MgCdZnTe₃ [Imm2, No. 44]
functional: HSE06
calculated minimum vertical band gap: 2.143 eV

rutile GeO₂ [P4₂/mnm, No. 136], shear strain of +4.5% between the [001] and [110] directions
functional: B3LYP
calculated minimum vertical band gap: 3.638 eV
energy difference ΔE with respect to the unstrained lattice: 8.891 meV/atom
shearing stress: 6.621 GPa
lab value: unstrained GeO2 (rutile, P42/mnm): band gap 4.68 eV

GaAl₄P₅ [I4̄, No. 82], (001)-plane biaxial strain: -0.8%
functional: BEEF-vdW
calculated minimum vertical band gap: 2.234 eV

ZnSnP₂ [P4̄m2, No. 115], pressurized to 4 GPa
functional: DD-RSH-CAM
calculated minimum vertical band gap: 1.485 eV
lab value: ZnSnP2 (I-42d) at ambient pressure: band gap 1.69 eV (295 K, band-to-band photoluminescence)

Cs₂Rb₃LiF₆ [C2, No. 5]
functional: LDA
calculated minimum vertical band gap: 5.015 eV

Ti₂Ru₃Sb₂ [R3m, No. 160]
functional: HSE06
calculated minimum vertical band gap: 1.441 eV

SbNS₂F₆ [C2/m, No. 12]
functional: rVV10
calculated minimum vertical band gap: 2.442 eV

LaPtAsO₆ [P312, No. 149]
functional: HSE06
calculated minimum vertical band gap: 4.330 eV

CdSnGeO₄ [Pmc2₁, No. 26]
functional: r²SCAN0
calculated minimum vertical band gap: 2.596 eV

Ba2SrMg2As4 [C2/m]
functional: r²SCAN+rVV10
remark: doubtful: the gap is so narrow that the bands may be crossed or inverted
calculated minimum vertical band gap: 0.209 eV

Sc3In2N5 [C2/m]
functional: evGW0@r²SCAN
calculated minimum vertical band gap: 2.754 eV

VF₅ [Cc, No. 9], pressurized to 2 GPa
functional: rVV10
calculated minimum vertical band gap: 3.213 eV

AlBN₂ [Pmc2₁, No. 26], (001)-plane biaxial strain: +0.5%
functional: HSE06
calculated minimum vertical band gap: 6.010 eV

orthorhombic BaSi₂ [Pnma, No. 62], uniaxial strain ∥ [010]: -3%, transverse dimensions constant
functional: r²SCAN
calculated minimum vertical band gap: 1.106 eV
lab value: BaSi2 (Pnma): smallest direct gap 1.39 eV (film, 500 nm, 295 K, direct absorption edge from photocurrent spectrum)

CdInGaSe2Te2 [C2]
functional: HSE06
calculated minimum vertical band gap: 1.768 eV

CaAl₂Si₂O₈ [P3̄, No. 147]
functional: PBEsol
calculated minimum vertical band gap: 4.941 eV

NaBiTe₂ [R3̄m, No. 166]
functional: HSE06
calculated minimum vertical band gap: 1.911 eV

MgInGaO₄ [R3m, No. 160], (0001)-plane biaxial strain: -3%
functional: MS2
calculated minimum vertical band gap: 2.583 eV

RbLiHgTe₂ [I4̄m2, No. 119]
functional: HSE06
calculated minimum vertical band gap: 1.357 eV

rock-salt CdSe, (001)-plane biaxial strain: +2%
functional: HSE06
remark: doubtful
calculated minimum vertical band gap: 1.571 eV
lab value: unstrained CdSe (P63mc): band gap 1.7 eV (300 K)

Ba3Ga2O6 [I4/mmm], on the lattice of Sr3Ga2O6
functional: TASK
calculated minimum vertical band gap: 3.014 eV

Rb₅AuI₄ [I4/mmm, No. 139], (001)-plane biaxial strain: +1.5%
functional: HSE06
calculated minimum vertical band gap: 3.534 eV

FrGaTe2 [P63/mmc]
functional: r²SCAN
calculated minimum vertical band gap: 0.394 eV

CaClI [P3m1]
functional: rVV10
calculated minimum vertical band gap: 3.750 eV

Yb₄Sb₂O [I4/mmm, No. 139]
functional: r²SCAN
remark: 4f levels left out
calculated minimum vertical band gap: 1.192 eV

MgAu₂O₄ [I4₁/a, No. 88]
functional: r²SCAN
calculated minimum vertical band gap: 1.860 eV

Ca₄SeTe₃ [Cmmm, No. 65]
functional: TPSSh
calculated minimum vertical band gap: 2.196 eV

MgCu₂SnTeSe₃ [Cm, No. 8]
functional: HSE06
calculated minimum vertical band gap: 0.867 eV

ScAgTe₂ [P3̄m1, No. 164]
functional: TASK
calculated minimum vertical band gap: 1.468 eV

In5AlP4Sb2 [P3m1], +1.5% uniaxial strain along [1-100]
functional: PBE0
remark: doubtful
calculated minimum vertical band gap: 0.347 eV

monoclinic Y₂O₃, shear strain of +2.25% between the [100] and [010] directions
functional: SOGGA
calculated minimum vertical band gap: 4.144 eV
lab value: unstrained Y2O3 (Ia-3): band gap 5.6 eV (approximate value)

In3AlP4 [I-42m], on the lattice of In3AlAs4
functional: B3LYP
calculated minimum vertical band gap: 1.625 eV
lab value: In3AlP4 (alloy, P63mc): band gap 2.05 eV (nanostructure, 300 K, cathodoluminescence)